According to DFT-r2SCAN, CuGe₂Sb₂As (Cm, monoclinic) has a mean nearest-neighbour (NN) distance of antimony for a coordination number of 4 of 2.645 angstrom.

According to SCAN+rVV10, TaCo₂B₄ (Immm, orthorhombic) (remark: doubtful: it includes the strain energy of another functional's geometry) has an enthalpy of formation of -0.46 eV atom⁻¹.

According to WC, BaSrMgB₂S₆ (Cm, monoclinic) has an effective mass of electrons of 0.72 m_0.

According to DFT-PBEsol, LiC₂O₂ (C2/m, monoclinic) (+2% biaxial strain in the (010) plane) has a calculated lowest direct bandgap of 2.520 eV.

According to DFT (LDA), InGa₃P₃Sb (R3m, rhombohedral) has a DOS within ~0.2 eV of E_F of 0.136 states/eV per atom.

According to DFT-r2SCAN, ZrTa2Rh9 (P-3m1) (+2% uniaxial strain along [11-20], other dimensions held) has a lowest zone-center optical phonon frequency (negative if imaginary) of 89.07 cm^-1.

According to DFT-HSE06, SrRuPb₂O₆ (R-3, rhombohedral) has a volume of 14.8 Å³/atom.

At the DFT-PBEsol level, Cd₃SnS₂Se₂ (Cmmm, orthorhombic) shows an enthalpy of formation of -0.48 eV atom⁻¹.

According to DFT-r2SCAN, FePt3 (I4/mmm) has an enthalpy of formation of -0.25 eV atom⁻¹. In the lab, FePt3 (Pm-3m) shows a formation enthalpy of -82.6 kJ/mol (give or take 0.024).

According to DFT-r2SCAN, SiO2 (Cc) has a lowest zone-center optical phonon frequency (negative if imaginary) of 44.53 cm^-1, a mean high-frequency relative permittivity of 2.145 and an orientationally averaged refractive index in the long-wavelength limit of 1.464. As measured, it has a refractive index of 1.47 (tridymite, at 589 nm, average over directions). As measured, SiO2 (amorphous) has an electronic permittivity of 2.25.

According to DFT-PBEsol, Na₂ScGaS₄ (I-4, tetragonal) has a hole effective mass (harmonic mean over directions) of 2.814 m_0, a polycrystalline shear modulus in the Voigt-Reuss-Hill approximation of 5.69 GPa, a Hill-averaged Young's modulus of 15.99 GPa, a single-crystal elastic constant C11 of 64.94 GPa and a single-crystal elastic constant C12 of 29.57 GPa.

According to DFT-r2SCAN, La₂PtPdP₂ (P-6m2, hexagonal) has a cell parameter a of 4.247 angstrom, a lattice parameter c of 8.137 angstrom, a D_calc of 8.379 g/cm³ and an average nearest-neighbor distance of 2.695 angstrom.